Simulation summary

compound & symmetry & system & measured & functional & result \\
\hline
Cs₂HfS₃(010) surface & P2₁/m & 7.7 Å thick film & - & HSE06@PBE & calculated band gap 3.6 eV \\
HfNb₃N₄ & Imm2 & - & - & DFT (PBE) & unit cell dimension a 3.018 angstrom; b-axis length 11.09 angstrom; cell length c 5.235 angstrom; crystallographic density D_x 9.724 g/cm³; average distance from each atom to its closest neighbor 2.211 angstrom; shortest interatomic distance 2.202 angstrom \\
ordered Si₁.₅Sn₀.₅C & P321 & - & - & SevenNet-l3i5 (machine-learned potential) & compression modulus 115 GPa \\
theta-Al₂O₃(100) surface & - & 5.8 Å thick film & Al2O3 (amorphous): electron affinity = 3 eV & DFT (PBE) & electron affinity (EA) 2.8 eV \\
ordered TaWGe₀.₅Si₃.₅ & Cm & neutral N interstitial (Nᵢ), pure-element reservoirs, 36-atom supercell & - & DFT (r2SCAN) & defect formation energy 2.0 eV \\
ScZn₃(0001) surface & P6₃/mmc & 6.6 Å thick film & - & DFT (PBE) & average distance from each atom to its closest neighbor 2.765 angstrom; geometric slab thickness excluding atomic radii 4.524 angstrom; shortest interatomic distance 2.713 angstrom \\
Li₂PtF₆ & P4₂/mnm & - & volume = 10.93 Å³/atom (150 K, diffraction) & DFT (PBEsol) & cell volume per atom 11 Å^3/atom \\
Al4N2SbP & Pm & neutral P-on-Sb antisite, 32-atom cell, from the pure elements & - & PET-MAD-S 1.6 (machine-learned potential) & defect formation energy -1.8 eV \\
ordered SnPtSe₃.₅S₀.₅ & - & ultrathin sheet & - & DFT (LDA) & orientationally averaged effective hole mass (harmonic average) 0.376 m_0; mixing energy relative to isostructural SnPtS₄ and SnPtSe₄ sheets 5.688 meV/atom \\
Fe₃PtPdNi & Amm2 & Co at the Fe position (Co_Fe) (next to 4 Fe, 2 Ni, 2 Pd and 4 Pt), 1 out of 18 & - & DFT (PBEsol) & unit cell dimension a 3.686 angstrom; b-axis length 3.692 angstrom; cell length c 11.00 angstrom; average distance from the impurity site to the 12 nearest atoms 2.605 angstrom; ΔV_atom/V_atom -0.138 % \\
WMoGe2 & P-3m1 & - & - & DFT (PBEsol) & calculated band gap 0.0 eV \\
LiOH & P4/nmm & under -1% of biaxial strain in the (001) plane & - & DFT (LDA) & calculated largest eigenvalue gap in the neighborhood of the Fermi level 4.189 eV; calculated E_LUMO − E_HOMO 4.189 eV \\
ordered Ga₀.₆Al₀.₄P₀.₆As₀.₄(112̄0) surface & R3m & 5.8 Å thick film & - & DFT (LDA) & electron affinity (EA) 5.3 eV \\
AlGaCl6 & C2 & - & - & PET-OMat-S+D3(BJ) (machine-learned potential) & shear modulus (VRH average) 11.15 GPa; Young's modulus (Voigt–Reuss–Hill average) 28.24 GPa; frequency of the highest optical mode at Γ in the computed cell 388.7 cm^-1; AlCl₃–GaCl₃ mixing energy (C2/m endmembers as reference) 0.898 meV/atom; polycrystalline Poisson's ratio ν (Hill average) 0.267 \\
GeBi₂Te₄ & R3̄m & ultrathin sheet, 2-layer slab & - & rev-vdW-DF2 & average distance from each atom to its closest neighbor 3.041 angstrom; thickness d from the bottommost to the topmost atom 24.98 angstrom; mean interlayer spacing ⟨d⟩ 13.93 angstrom \\
MoTe₂ & - & ultrathin sheet & - & DFT (PBEsol) & b-axis length 6.301 angstrom; average distance from each atom to its closest neighbor 2.725 angstrom; thickness d from the bottommost to the topmost atom 4.142 angstrom; mean separation ⟨d⟩ between molybdenum and its 8 closest neighbors 2.774 angstrom \\